Q: What does HSE06@PBE give for a sheet of rhombohedral BiI3 in R-3 (3 layers)?
A: The calculated band gap is 3.1 eV.
As measured, BiI3 (6-layer polytype, R-3) has a band gap of 2.8 eV (film, 1 layer, scanning tunnelling spectroscopy).

Q: What does PBEsol give for a neutral interstitial Cu atom in triclinic Sn5Si7 in P1, triclinic (24-atom simulation cell)?
A: The calculated energy gap between occupied and unoccupied states is 0.000 eV.